First-principles data

| Compound | Symmetry | Case | Method | Remark | Result | experiment |
|---|---|---|---|---|---|---|
| Na2TeO3 | P21/c | P substituting for O (site 3 of 3), 1 in 24 | HSE06 | - | calculated largest E_g near the Fermi energy 2.165 eV; calculated gap between the highest occupied and lowest unoccupied levels 1.652 eV; net spin magnetisation per cell 1 μB; highest spin magnetic moment among all atomic sites 0.484 μB | - |
| Mg2ScNbO6 | R3 | - | HSE12s | - | calculated largest E_g near the Fermi energy 5.703 eV; calculated gap between the highest occupied and lowest unoccupied levels 5.703 eV | - |
| Br3CuFeI | P1 | Se substituting for Br (SeBr) (site 2 of 3), 1 of 12 replaced | r2SCANh | doubtful | calculated largest E_g near the Fermi energy 0.912 eV; calculated gap between the highest occupied and lowest unoccupied levels 0.912 eV; net spin magnetisation per cell 1 μB | - |
| Na2GeHfSe4 | P2/m | neutral Na vacancy (site 2 of 2), 32-atom cell | PBEsol | - | calculated largest E_g near the Fermi energy 0.371 eV; calculated gap between the highest occupied and lowest unoccupied levels 0.000 eV | - |
| Cd3Se3Te2Zn2 | P1 | As substituting for Se (AsSe) (next to 4 Cd), 1 of 9 replaced | HSE06 | - | calculated largest E_g near the Fermi energy 1.230 eV; calculated gap between the highest occupied and lowest unoccupied levels 0.000 eV | - |
| PbCd5Se6 | R3 | As substituting for Se (site 2 of 4), 1 in 24 | PBEsol | - | calculated largest E_g near the Fermi energy 0.649 eV; calculated gap between the highest occupied and lowest unoccupied levels 0.000 eV | - |
| chalcopyrite AgInSe2 | I-42d | Na substituting for Ag, 1 in 8 | HSE06 | - | calculated largest E_g near the Fermi energy 1.101 eV; calculated gap between the highest occupied and lowest unoccupied levels 1.101 eV | undoped AgInSe2 (I-42d): band gap = 1.2 eV |
| rhombohedral perovskite lanthanum gallium oxide | - | Gd substituting for La (GdLa), 1 of 8 replaced | DD-RSH-CAM | - | calculated largest E_g near the Fermi energy 6.813 eV; calculated gap between the highest occupied and lowest unoccupied levels 6.813 eV; net spin magnetisation per cell 7 μB; highest spin magnetic moment among all atomic sites 6.995 μB | undoped LaGaO3 (Pnma): band gap = 4.4 eV |